Calculated properties

B2NP (P3m1), -1% biaxial strain in the (11-20) plane; DFT-PBE; atomic volume: 8.7 A^3/atom
Ti₃PtSi₄ (Pm), -1.6% biaxial strain in the (001) plane; DFT-PBEsol; atomic volume: 14.4 A^3/atom
Sr₂YInTe₅ (Cmc2₁); PET-OMAD-S (machine-learned potential); atomic volume: 32.8 A^3/atom
Hf₂Ag (Cmmm); PET-OMat-S (machine-learned potential); atomic volume: 20.3 A^3/atom
Li2AuGe (F-43m), -0.8% uniaxial strain along [001]; PET-OMAD-S (machine-learned potential); atomic volume: 14.5 A^3/atom [experimental value: unstrained Li2AuGe (F-43m): volume 14.68 Å³/atom (diffraction)]
InAlNSb (R3m); DFT (LDA); atomic volume: 20.9 A^3/atom
HfO2 (Pca21); DFT-r2SCAN; atomic volume: 11.1 A^3/atom [experimental value: HfO2 (P21/c): volume 11.53 Å³/atom (diffraction)]
Mo₄Se₇Te (Cm), +1% uniaxial strain along [001]; PET-OMat-S+D3(BJ) (machine-learned potential); atomic volume: 20.5 A^3/atom
beta-gallium oxide (C2/m), +4.5% biaxial strain in the (001) plane; DFT-PBEsol; atomic volume: 11.3 A^3/atom [experimental value: unstrained Ga2O3 (C2/m): volume 10.44 Å³/atom (273 K, diffraction)]
aluminum nitride (AlN); DFT-PBE; atomic volume: 10.6 A^3/atom [experimental value: volume 10.43 Å³/atom (diffraction)]
LiNbO3 (R3c); PET-OMat-S (machine-learned potential); atomic volume: 11.1 A^3/atom [experimental value: volume 10.61 Å³/atom (293 K, diffraction)]
Ti7C3N4 (I4mm); GFN1-xTB (tight binding); atomic volume: 9.5 A^3/atom